Computed values

formula  symmetry  case  experimental value  method  calculated E_g^dir [eV]
Al₃As₂InP₂  Fmm2  -  -  HSE06@PBE  2.134
Br₃P₃Rb₄  Cm  same cell size and shape as K₄P₃Br₃  -  HSE06@PBE  2.631
BaAgAs  P63/mmc  -3% biaxial strain in the (10-10) plane  -  DFT-r2SCAN  0.319
BGaP₂  P3m1  +2% axial strain along [0001] at fixed cross-section  -  HSE06@PBE  1.847
SnSi4C5  R3m  +0.5% biaxial strain in the (0001) plane  -  PBE+D3  2.767
LiPZn  F-43m  uniaxial [001] strain of +1%  -  HSE06@PBE  2.617
spinel N₄Sn₃  -  -  band gap = 1.6 eV (powder, soft X-ray absorption and emission spectroscopy)  LAK  1.143
WMoSe2Te2  P-6m2  -  -  DFT-HSE06  1.083
Ge3SiO8  C2/m  +2% uniaxial strain along [001]  -  DFT-PBE  1.863
GaSeTeTl  Fmmm  +2% axial strain along [100] at fixed cross-section  -  HSE06@PBE  0.923
La2S2Te  I4/mmm  at 4 GPa  -  PBE+D3  0.970
tetragonal MgMoO₆Sr₂  -  uniaxial [100] strain of -1.2%  unstrained MgMoO6Sr2 (I4/m): band gap = 2.7 eV (powder, diffuse reflectance)  DFT-PBE  2.360